First-principles data

## Mn₂CrTaHfSiH₃ (Cm)
r²SCAN results
ΔH_f: -0.28 eV per atom

## NbZrO₃N (P2₁)
r²SCAN results
atomic volume: 11.3 A^3/atom

## antiperovskite PtFe₃N, double counting: fixed, bands: r2scan, kelvin: 600
r2SCAN+DMFT at 600 K with no U on the anions and a fixed double counting, paramagnetic results
charge gap of the paramagnetic DMFT solution: 0.0 eV
largest long-lived local moment along one axis in paramagnetic DMFT: 1.57 Bohr magnetons
max. local √⟨m_z²⟩ (DMFT): 2.27 Bohr magnetons

## platinum titanium oxide PtTiO₄ (Cmmm), (010) facet
r²SCAN results
WF: 6.41 eV

## ruthenium tantalum oxide RuTa₂O₇ (P1)
r2SCAN+rVV10 results
site magnetic moment (max.): 1.05 Bohr magnetons
volume magnetization μ_0M: 0.00 T
FM stabilisation energy against the most favourable competing order: -22 meV per magnetic atom

## zinc manganese selenide ZnMnSe₂ (I4̄2d)
HSE results
HSE06-calculated average altermagnetic (AM) splitting of opposite-spin bands: 0.023 eV

## CaLi₃TeI₃ (Pm)
r²SCAN results
modulus of rigidity: 7 GPa
elastic modulus: 17 GPa

## TaCoSi2 (Cmcm)
r²SCAN results
remark: the magnetic order is undecided
magnetization M: 0.05 μ_B/atom

## V₃ScMn₂Mg₈LiO₁₅ (Cm)
r2SCAN+U results
atomic volume: 9.8 A^3/atom

## ilmenite-type MnGeO₃ (R3̄), transition: Néel
HSE06 fit to orders results
Néel temperature in the mean-field approximation from a fit to HSE06 energies of magnetic configurations: 183 K
θ_CW (HSE06, fit to magnetic configurations): -209 K
magnon bandwidth W from a fit to HSE06 energies of magnetic configurations: 19 meV
magnon speed from a fit to HSE06 energies of magnetic configurations: 6.0 km s⁻¹
observed: Curie-Weiss temperature = -245 K (by magnetic susceptibility, on a powder)

## lead indium sulfide PbIn₂S₄ (Cmcm)
r²SCAN results
remark: the crystal is unstable
energy released on O₂ uptake: 4.16 eV per molecule

## magnesium manganese fluoride MgMn₂F₆ (P4₂/mnm), start: HSE06
G0W0@HSE06 results
bandgap from single-shot GW on top of HSE06: 7.85 eV
minimum direct quasiparticle gap within a single spin channel (G_0W_0, HSE06 starting point): 8.04 eV
spin splitting of the conduction band edge (HSE06+G0W0): 0.00 eV
splitting between majority- and minority-spin valence band edges in HSE06-based G0W0: 0.00 eV